Task: estimate the PET-OMat-S (machine-learned potential) result for BaSrSb4 (P-1) (2 + 2 superlattice).
Answer: volume 34.5 Å3/atom

Q: What does r2SCAN give for LaPdAlGa (Amm2, orthorhombic) (periodic 1/1 multilayer)?
A: The volume is 21.6 Å3/atom.

Task: estimate the r2SCAN result for ZrTiO4 (Pmma, orthorhombic) (periodic 2/2 multilayer).
Answer: volume 11.7 Å3/atom

Q: What does PET-MAD-S 1.6 (machine-learned potential) give for TiRu (P4/nmm, tetragonal)?
A: The volume is 14.9 Å3/atom.
When TiRu (Pm-3m) is measured, the volume is 14.42 Å³/atom (diffraction).

Q: What does r2SCAN give for MnFeCo2Ge2 (Pmc21, orthorhombic) (periodic 1/1 multilayer)?
A: The volume is 12.6 Å3/atom.

Q: What does r2SCAN give for MgZnS2 (P3m1, trigonal) (periodic 2/2 multilayer)?
A: The volume is 21.1 Å3/atom.

Task: estimate the r2SCAN result for Li2TaNbFe2Sn2 (Pmn21, orthorhombic) (periodic 2/2 multilayer).
Answer: volume 14.3 Å3/atom

Q: What does PBEsol give for Pd6SnPb (Fm-3m, cubic) (periodic 1/1 multilayer)?
A: The volume is 16.1 Å3/atom.

Task: estimate the r2SCAN result for AgAuIn2 (P21/c, monoclinic) (periodic 2/2 multilayer).
Answer: volume 21.1 Å3/atom

Q: What does SevenNet-0 (machine-learned potential) give for CrIr3 (Pm-3m, cubic)?
A: The volume is 14.0 Å3/atom.

Task: estimate the r²SCAN-L result for tetragonal YC2 (I4/mmm, tetragonal).
Answer: volume 13.8 Å3/atom
In experiments on it, the volume is 13.95 Å³/atom (diffraction).

Task: estimate the r2SCAN result for Mg4Ru2CuAg (P4/mmm, tetragonal) (periodic 2/2 multilayer).
Answer: volume 15.5 Å3/atom

Task: estimate the rVV10 result for Mn4Al2InGa (P4/mmm, tetragonal) (periodic 2/2 multilayer).
Answer: volume 14.3 Å3/atom

Task: estimate the r2SCAN result for Sc2Hf4AsP (C2/m, monoclinic) (periodic 2/2 multilayer).
Answer: volume 20.0 Å3/atom

Task: estimate the SOGGA result for Sc2C (P-3m1, trigonal).
Answer: volume 17.5 Å3/atom

Task: estimate the PBEsol result for ScIr3B2 (P6/mmm, hexagonal).
Answer: volume 12.8 Å3/atom